{"compound": "HfTiO4", "space_group": "I-4m2", "system": "-2.4% biaxial strain in the (001) plane", "method": "GGA-PBEsol", "atomic volume [A^3/atom]": 12}
{"compound": "α-PbO", "space_group": "P4/nmm", "measured": "smallest direct gap = 2.84 eV (300 K, optical absorption)", "method": "LDA", "calculated direct band gap [eV]": 2.159}